Calculated properties

MgGeO3 (C2/m); r2SCAN meta-GGA; computed minimum direct band gap: 2.960 eV [lab value: MgGeO3 (Pbca): optical gap = 5.68 eV (polycrystal, 295 K, diffuse reflectance)]
ordered GeS0.5Se0.5 (Pmc2_1), nanosheet, 4-layer slab; vdW-DF; computed minimum direct band gap: 1.028 eV [lab value: bulk GeS0.5Se0.5 (alloy, Pnma): smallest direct gap = 1.38 eV (polarised absorption and photoreflectance)]
In2GaAlN4 (indium gallium aluminum nitride) (Cm), (010) face, t_film = 6.7 Å; HSE06@PBE; computed minimum direct band gap: 1.968 eV
W3S5Se (Cm), nanosheet, number of layers: 1; HSE06@PBE; computed minimum direct band gap: 2.372 eV
PtS2 (P-3m1), sheet, 3 layers; PBE+D3(BJ); computed minimum direct band gap: 1.076 eV
ordered InSe0.5S0.5 (P3m1); PBE+D3(BJ); computed minimum direct band gap: 0.501 eV
ordered AlP0.5As0.5 (R3m); r2SCAN meta-GGA; computed minimum direct band gap: 2.616 eV
InGaAsP(010) (Pmc2_1), t_film = 14.3 Å; DFT (PBE); computed minimum direct band gap: 0.721 eV
RbSbF6 (R-3); r2SCAN meta-GGA; computed minimum direct band gap: 6.284 eV
ordered Cd0.5Zn0.5Te, (11-20)-oriented film, film thickness ~9 Å, {110}-oriented with respect to the parent cubic axes, Se in place of the outermost Te; HSE06@PBE; computed minimum direct band gap: 2.194 eV
MgZnSe2, (11-20) film, about 8 Å thick, with Te for the outermost Se; optB88-vdW; computed minimum direct band gap: 2.385 eV
alpha-SnSe (Pnma), nanosheet, number of layers: 1; GLLB-SC; computed minimum direct band gap: 1.786 eV [lab value: bulk SnSe (orthorhombic (GeS-type, Pnma)): smallest direct gap = 1.07 eV (single crystal, 20 K, photoreflectance)]
Bi2O2S (I4/mmm), (100) surface, 3.8 Å film; DFT (PBE); computed minimum direct band gap: 1.734 eV
Sb2S3 (Pnma), nanosheet, number of layers: 1; r2SCAN+D3(BJ); computed minimum direct band gap: 1.533 eV [lab value: bulk Sb2S3 (Pnma): smallest direct gap = 1.72 eV (single crystal, direct, optical absorption)]
InAl2Sb3 (indium aluminum antimonide) (P3m1), (11-20) face, t_film = 4.5 Å; PBE0@PBE; computed minimum direct band gap: 2.602 eV
Ge5Si (I-4m2), (100) surface, 4.0 Å film, hydrogen-capped; PBE0@PBE; computed minimum direct band gap: 3.283 eV
ordered MgS0.5Se0.5 (P3m1); HSEsol; computed minimum direct band gap: 3.531 eV
ordered Cd0.6Zn0.4S(010) (Cm), t_film = 8.1 Å; HSEsol; computed minimum direct band gap: 2.816 eV
Hf2TiS6 (hafnium titanium sulfide) (C2/m), nanosheet, number of layers: 1; r2SCAN meta-GGA; computed minimum direct band gap: 0.828 eV
ordered ZrSe1.5S0.5 (Cm), nanosheet, 2-layer slab; PBE0@PBE; computed minimum direct band gap: 1.913 eV
Al3As2Sb (Imm2); revTPSS; computed minimum direct band gap: 1.065 eV
Pb3S2Se (P-3m1); HSE06 hybrid DFT; computed minimum direct band gap: 0.679 eV
ordered Sn0.5Ge0.5N(010) (Ima2), t_film = 7.7 Å; optB88-vdW; computed minimum direct band gap: 1.715 eV
CdHg2Zn2Te5 (cadmium mercury zinc telluride) (Cm); DFT (PBE); computed minimum direct band gap: 0.574 eV